As measured, Mn3B4 (Immm) has a volume of 8.24 Å³/atom (diffraction). Mn3B4 (space group Immm) was studied in revTPSS, where its cell volume per atom equals 7.8 Å³/atom. Experimentally, Bi2Mo2O9 (P21/c) has a volume of 14.81 Å³/atom (diffraction). Within r2SCANh, β-Bi2Mo2O9 is found to have a cell volume per atom of 14.8 Å³/atom.